First-principles data

According to r²SCAN+rVV10, PbLaO2Br (Cmcm) has a volume of 20.9 Å³/atom. According to r²SCAN+rVV10, Ba2Ru (Fm-3m) (non-spin-polarized) has a volume of 33.3 Å³/atom. According to r²SCAN+rVV10, Ca3AuN (Pm-3m) has a magnetic moment of 0.00 μB/atom. At the r2SCAN level, Na3Li(CO3)2 (C2/m) (remark: without LO-TO splitting) shows a highest zone-center phonon of 1449 cm-1. At the r2SCAN level, La2Os2Br (P-6m2) shows a formation energy of -0.81 eV/atom. At the r²SCAN+rVV10 level, NaThPb4 (P4/mmm) shows a magnetic moment of 0.00 μB/atom. At the r²SCAN+rVV10 level, a (0001) slab of CaYCuCl6 (P312) shows a surface energy of 0.09 J/m2. According to HSE06+D3, zinc-blende aluminum arsenide has a formation energy of -0.55 eV/atom. Measurements on it find a formation enthalpy of -27.8 kcal/mol (298 K). At the HSE06 level, ZrNCl (P-3m1) shows a calculated least direct gap of 2.78 eV. In the lab, ZrNCl (R-3m) shows a smallest direct gap of 3.4 eV (at an unstated temperature, by optical absorption). At the r²SCAN+rVV10 level, Cs3Y2Cu3Br12 (P1) shows a formation energy of -1.56 eV/atom. According to r²SCAN+rVV10, Ir2InP2 (I4/mmm) has a formation energy of -0.32 eV/atom. According to Quantum ESPRESSO (PBE), a layer of sphalerite-structure BN 3.3 micrometres thick containing 7 × 10¹⁵ dopants per cubic centimetre has a breakdown voltage of 1290 V, a field at which electrons ionise 10⁴ times per cm of 7.22 MV/cm and a holes' ionisation threshold of 6.37 eV.